Computed values

compound	symmetry	measured	method	calculated VBM–CBM gap [eV]
BiNaZn	P4/nmm	-	HSE06 hybrid DFT	0.00
Cl₇IS	Cm	-	HSE06 hybrid DFT	2.92
BiCaCu	P6₃mc	-	HSE06 hybrid DFT	0.16
AuF₈Pb	P1	-	r2SCAN meta-GGA	1.37
Cu₂O₄Pb	I4₁/a	-	r²SCANh	0.54
BeMgTe₄Zn₂	I4̄2m	-	HSEsol	2.68
CdLi₂Si	P6₃/mmc	-	r2SCAN meta-GGA	0.00
F₆SiV	P312	-	r²SCAN+U	3.84
IK₃P₂Pd	Cmcm	-	r²SCAN+rVV10	1.41
CrF₂ (chromium(II) fluoride)	P2₁/c	-	PBE0	4.86
cinnabar (mercury sulfide)	-	band gap = 2.0 eV (hexagonal, 300 K)	HSE06 hybrid DFT	2.35
Cu2ZnGeSe4	I-4	band gap = 1.38 eV (powder, diffuse reflectance)	HSE06 hybrid DFT	1.09
Ca2MgBr6	P-31m	-	r²SCAN+rVV10	4.94
AgS₄VZn	I4̄	-	HSE06 hybrid DFT	1.29
F₆HeK₂Si	Fm3̄m	-	HSE06 hybrid DFT	10.39
AuSTl	Pnma	-	HSE06 hybrid DFT	0.78
Th3O4S2	Pnma	-	HSE06 hybrid DFT	3.14
CsAuSb	C2/m	-	r2SCAN meta-GGA	0.11
BaHgO₂	P6₃/mmc	-	r²SCANh	3.66
Br₅Cs₂HV₂	Amm2	-	r²SCAN+U	3.14
K₂RuSb₂	Ibam	-	r2SCAN meta-GGA	0.00
KNa5O3	P3m1	-	HSE06 hybrid DFT	2.75
ordered Cs₀.₇₅K₀.₂₅Ag	Pm3̄m	-	DFT (PBE)	0.71
TlBiSe₂ (thallium bismuth selenide)	Fd3̄m	-	HSE06 hybrid DFT	0.38